| crystal | symmetry | case | method | remark | highest optical phonon frequency at Γ [cm⁻¹] | expt. |
|---|---|---|---|---|---|---|
| β-NiAl | - | under 5 GPa pressure | GGA-PBEsol | without LO-TO splitting | 321 | - |
| zinc-blende AlSb | - | - | vdW-DF-C09 | without LO-TO splitting | 319 | highest zone-centre phonon 319 cm⁻¹ (infrared reststrahlen reflectivity) |
| CaAuP | No. 216 | - | GGA-PBEsol | without LO-TO splitting | 231 | - |
| BGaP₂ | No. 115 | - | GGA-PBEsol | without LO-TO splitting | 675 | - |